Within PBEsol+D3, a free-standing 2D crystal of AgBP2S6 (-0.75% biaxial strain in its plane) (remark: doubtful: it relaxed to a cell whose proportions differ from the given one's by over 8%) is found to have an ionization potential (IP) of 5.3 eV.
Within PBE, tetragonal cesium silver antimony iodide (Cs2AgSbI6) [P4/mmm, tetragonal] (at 4 GPa) is found to have a cell volume per atom of 38 Å3/atom.
vacancy-ordered double perovskite cesium tellurium chloride (-1.5% uniaxial strain along [110]) was studied in PBEsol, where its cell volume per atom equals 31 Å3/atom. As measured, unstrained Cs2TeCl6 (Fm-3m) has a volume of 31.65 Å³/atom (diffraction).
Within LDA, wurtzite GaN [P63mc] (on the lattice of AlN) is found to have a polycrystalline shear modulus in the Voigt-Reuss-Hill approximation of 108.6 GPa, a Hill Young's modulus E_H of 290.7 GPa, an elastic constant C11 of 456.8 GPa, an elastic constant C12 of 241.3 GPa and an elastic constant C13 of 202.6 GPa. When unstrained GaN (P63mc) is measured, the shear modulus is 118 GPa, the Young's modulus is 308 GPa (single crystal) and the C13 is 106 GPa (single crystal, 300 K). When unstrained GaN (wurtzite, P63mc) is measured, the C11 is 373 GPa (single crystal, GaN substrate) and the C12 is 145 GPa (single crystal, bulk).
Within PBEsol, monoclinic potassium tungstate (K2WO4) [C2/m, monoclinic] (at 3 GPa) is found to have a hole effective mass (harmonic mean over directions) of 2.837 mₑ.
2H-lead iodide (-3.6% biaxial strain in the (0001) plane, other dimensions held) was studied in MS2, where its electron effective mass m* equals 0.32 mₑ.
trigonal Re4Se5Te3 [P3m1, trigonal] was studied in PBE+D3(BJ), where its mass density equals 10.06 g/cm3, its mean nearest-neighbour distance equals 2.565 Å, its unit cell dimension a equals 3.332 Å, its length of lattice vector c equals 26.13 Å and its average distance from the Re site to its 6 nearest neighbors equals 2.598 Å.
wurtzite AlN [P63mc] was studied in PET-OMat-S (machine-learned potential), where its elastic constant C44 equals 113.0 GPa, its ν_H equals 0.231, its Vickers hardness (empirical model) equals 18.79 GPa, its v_L (polycrystal) equals 10.54 km/s, its S-wave velocity of the polycrystalline material equals 6.236 km/s and its Debye temperature from elastic constants equals 935.3 K. Experimentally, AlN (P63mc) has a C44 of 118 GPa (hexagonal, single crystal, 298 K), a Poisson's ratio of 0.237 (ceramic), a Vickers hardness of 1230 kgf/mm² (wurtzite), a longitudinal speed of sound of 10127 m/s (wurtzite), a transverse speed of sound of 6333 m/s (wurtzite) and a Debye temperature of 966 K (single crystal, from elastic constants, average of measured single-crystal elastic constants).
Within CHGNet 0.3.0 (machine-learned potential), cubic spinel cadmium indate (-3% biaxial strain in the (110) plane) is found to have a strain energy of 12.23 meV per atom and an average in-plane stress (tensile positive) of -4.425 GPa.
HfN [P63/mmc] (+3.6% uniaxial strain along [0001]) was studied in r2SCAN (remark: doubtful), where its ⟨v_F⟩ equals 5.155 10⁵ m/s.
hexagonal NbSnS2Se2 [P-6m2, hexagonal] (at 6 GPa) was studied in optB88-vdW, where its electronic density of states at the Fermi level N(E_F) equals 0.443 states/eV per atom.
orthorhombic Al4As3Sb [Pmm2, orthorhombic] (on the lattice of Ga4As3Sb) was studied in PBEsol, where its Debye temperature from elastic constants equals 349.8 K.
Within PET-OMAD-S (machine-learned potential), monoclinic Sn4Si3C [Pm, monoclinic] is found to have a ΔE_f of 0.2 eV atom⁻¹.
LaScO3 [P3m1] was studied in SevenNet-0 (machine-learned potential), where its elastic constant C11 equals 148.1 GPa, its elastic constant C12 equals 146.8 GPa, its elastic constant C13 equals 52.16 GPa, its elastic constant C33 equals 96.02 GPa and its elastic constant C44 equals 42.14 GPa.
tetragonal ScInN2 [P4/mmm, tetragonal] was studied in SevenNet-l3i5+D3(BJ) (machine-learned potential) (remark: without LO-TO splitting), where its highest-frequency Γ mode without LO–TO splitting equals 488 1/cm.
Within LDA (VWN), tetragonal Ta2Nb2CN3 [P4/mmm, tetragonal] is found to have a calculated band gap of 0.0 eV.
Within SevenNet-0 (machine-learned potential), hexagonal tungsten trisulfide (WS3) [P6/mmm, hexagonal] (at 1 GPa) is found to have a cell volume per atom of 27 Å3/atom.
cubic Sr3Hg [Fm-3m, cubic] was studied in r2SCAN, where its density of states N(E) averaged over approximately E_F ± 0.2 eV equals 0.695 states/eV per atom and its ⟨v_F⟩ equals 3.058 10⁵ m/s.
Within PBE, trigonal KAgSeO6 [P312, trigonal] (at 12 GPa) (remark: doubtful) is found to have a calculated band gap of 1.0 eV.
Within PBEsol, trigonal AlBN2 [P3m1, trigonal] is found to have a unit cell dimension a of 2.851 Å, a length of lattice vector c of 4.669 Å, a mass density of 3.324 g/cm3, a mean nearest-neighbour distance of 1.641 Å, a distance from aluminum to the closest atom in its first coordination shell of 1.802 Å and a maximum distance from Al to its first-shell neighbors of 1.891 Å.
rhombohedral PtNi [R-3m, rhombohedral] was studied in SevenNet-0 (machine-learned potential), where its cell volume per atom equals 14 Å3/atom.
Within rVV10, cubic tungsten triselenide (WSe3) [Pm-3m, cubic] is found to have a cell volume per atom of 31 Å3/atom.
Within PBE, Zr2Mn3Si [Ama2] is found to have a cell volume per atom of 15 Å3/atom.
beta-Ge3N4 [P63/m] (started as P63) was studied in r2SCAN (remark: doubtful: it includes the strain energy of another functional's geometry), where its ΔE_f equals -0.2 eV atom⁻¹. When Ge3N4 (phase not stated) is measured, the formation enthalpy is -61.9 kJ/mol (298 K).
Within PBEsol, cubic Na2PdF6 [Fm-3m, cubic] is found to have an electron effective mass m* of 1.49 mₑ.
A free-standing 2D crystal of WMoSeTe3 was studied in HSE06, where its calculated lowest direct bandgap equals 1.552 eV.
Within GFN1-xTB (tight binding), orthorhombic HfTi3O8 [Immm, orthorhombic] (+3.6% biaxial strain in the (001) plane) is found to have a hole effective mass (harmonic mean over directions) of 0.836 mₑ, a strain energy of 25.69 meV per atom and an average in-plane stress (tensile positive) of 10.68 GPa.
PtAu [P4/mmm] (+1% biaxial strain in the (110) plane) was studied in PET-OMAD-S (machine-learned potential), where its lowest zone-center optical phonon frequency (negative if imaginary) equals 96.93 1/cm.
Within SCAN, a free-standing 2D crystal of chromium(III) chloride (CrCl3) is found to have a magnetic moment per atom of 0.8 μ_B/atom.
trigonal TiMo2S3Se3 [P3m1, trigonal] was studied in LDA, where its calculated band gap equals 0.0 eV.
trigonal K2PtC2 [P-3m1, trigonal] (+4.5% biaxial strain in the (11-20) plane) was studied in PBEsol, where its calculated lowest direct bandgap equals 1.121 eV.
T1-phase sodium niobate [Cmcm, orthorhombic] (-1.5% biaxial strain in the (001) plane) was studied in HSE06@PBE, where its calculated band gap equals 3.6 eV. In the lab, unstrained NaNbO3 (perovskite, Pbcm) shows a band gap of 3.3 eV.